First-principles data

HgIn2Se4 (I-4, #82) by B3LYP -> lattice constant a 6.104 Å, lattice constant c 11.922 Å; vs lab value: a = 5.764, c = 11.8 Å
Dy4GaSbS9 (Aea2, #41) by r2SCAN+D3 -> energy of formation -1.84 eV/atom
CdCl2 (R-3m, #166) by r2SCAN0 -> volume 26.2 Å³/atom; vs lab value: volume 24.94 Å³/atom (diffraction)
CsTbCdSe3 (Cmcm, #63) by optB88-vdW -> volume 31.6 Å³/atom; vs lab value: volume 31.23 Å³/atom (153 K, diffraction)
Li2In2GeS6 (Cc, #9) by r2SCAN0 -> calculated least direct gap 4.13 eV; vs lab value: band gap 3.45 eV
SrO2 (I4/mmm, #139) by revTPSS -> volume 14.0 Å³/atom; vs lab value: volume 13.76 Å³/atom (diffraction)
Sm4GaSbS9 (Aea2, #41) by PBEsol -> volume 22.1 Å³/atom; vs lab value: volume 22.52 Å³/atom (293 K, diffraction)
Be (P63/mmc) by optB88-vdW (remark: without LO-TO splitting) -> top optical phonon 680 cm-1